Formula	Symmetry	Case	experimental value	Theory	Remark	Calculated band gap [eV]
As4P3I3	Cm	sheet, 2 layers	-	HSEsol	doubtful: the step to a band edge, which was taken from another method's bands, may not hold here	0.2
(010)-oriented Ge2STe surface	Cm, #8	9.9 Å thick layer	-	HSE06@PBE	-	1.0
HfGeO4	Cmmm, #65	-	-	HSE06@PBE	-	3.2
(10-10)-oriented wurtzite AlP surface	P6_3mc, #186	13.4 Å thick layer	bulk AlP (F-43m): band gap = 2.45 eV (300 K, indirect absorption edge)	HSE06	-	2.5